Simulation summary

Compound, Space group, experiment, Method, Shear modulus [GPa], Young's modulus [GPa]
TaW4GeB2, "I4/mcm, no. 140", -, r²SCAN, 151, 388
Lu2Y3Ge5, "Cmcm, no. 63", -, r²SCAN, 60, 145
Mg4CdTe5, "I-4, no. 82", -, r²SCAN+rVV10, 13, 36
MnTi23O48, "Cm, no. 8", -, r²SCAN+U, 67, 181
Ti2NbSi6, "P6222, no. 180", -, r²SCAN, 142, 330
Ag3CdO4, "P-43n, no. 218", -, r²SCAN, 17, 50
RbHf2Zr2N5, "P63/mmc, no. 194", -, r²SCAN, 97, 245
Tm2ZrNi2, "C2/m, no. 12", -, r²SCAN, 28, 73
Sc3Ni, Pnma, -, r²SCAN, 26, 70
Cr3O5, "Cmcm, no. 63", -, r²SCAN, 97, 252
NbFe6Ge6, "Immm, no. 71", -, r²SCAN, 87, 217
SrY2Se4, "Pnma, no. 62", -, r²SCAN+rVV10, 29, 74
Ni3Ga2Si3, "R-3m, no. 166", -, r²SCAN, 83, 213
MgMoB4, Pbam, -, r²SCAN, 141, 346
CoAsTe, "P213, no. 198", -, r²SCAN+rVV10, 96, 227
Sr2TiGeO6, "Fm-3m, no. 225", -, r²SCAN, 127, 312
Cs8Zr4Ti10TaSiAsO35, "P1, no. 1", -, r²SCAN, 30, 75
Mo3As4, "P63/m, no. 176", -, r²SCAN+rVV10, 41, 108
NaSc6RuI12, "R-3, no. 148", -, r²SCAN+rVV10, 15, 37
ThFe4P12, Im-3, -, r²SCAN, 151, 349
Be4ZrN4, "C2/c, no. 15", -, r²SCAN, 119, 298
C15 LaPt2, -, -, r²SCAN, 65, 170
Na2Si5O11, Cmc21, -, r²SCAN, 31, 76
B2 iron rhodium, "Pm-3m, no. 221", Young's modulus 170 GPa (measured Young's modulus), r²SCAN, 86, 227